Pb3STe2 (I4/mmm), -0.8% biaxial strain in the (001) plane by PBE => average volume per atom 32.3 Å³ per atom
SnTiSrBaO₆ (F-43m) by rigid-ion Morse (force field) => average volume per atom 13.1 Å³ per atom
In₄Cu₃ (I4/mmm), -1.5% biaxial strain in the (100) plane by PET-OMat-S (machine-learned potential) => average volume per atom 19.8 Å³ per atom
anti-NiAs-type niobium(III) nitride, started as NiAs type by BLYP => average volume per atom 11.6 Å³ per atom; vs experiment: volume 10.55 Å³/atom (diffraction)
delta-TiH2 (Fm-3m) by LDA => average volume per atom 6.8 Å³ per atom; vs experiment: volume 7.42 Å³/atom (diffraction)
Au₃Pd₂Ir (C2/m) by PET-OMAD-S (machine-learned potential) => average volume per atom 15.6 Å³ per atom
CrGeO₄ (Cmmm) by PBE => average volume per atom 9.8 Å³ per atom
hexagonal close-packed zirconium, +1% biaxial strain in the (10-10) plane by PBE => average volume per atom 23.7 Å³ per atom; vs experiment: unstrained Zr (P63/mmc): volume 23.28 Å³/atom (diffraction)
hexagonal-diamond Ge (P63/mmc), -1.2% biaxial strain in the (0001) plane by Tersoff (force field) => average volume per atom 22.2 Å³ per atom; vs experiment: unstrained Ge (Fd-3m): volume 22.63 Å³/atom (298 K, diffraction)
SnSSe (R3m) by PBE => average volume per atom 26.3 Å³ per atom
alpha-elemental boron, -0.75% uniaxial strain along [1-100] by PBEsol => average volume per atom 7.1 Å³ per atom; vs experiment: unstrained B (R-3m): volume 7.32 Å³/atom (diffraction)
ordered Ba₀.₅Sr₀.₅TiO₃ (P4/mmm), -1% uniaxial strain along [110] by PBE => average volume per atom 12.6 Å³ per atom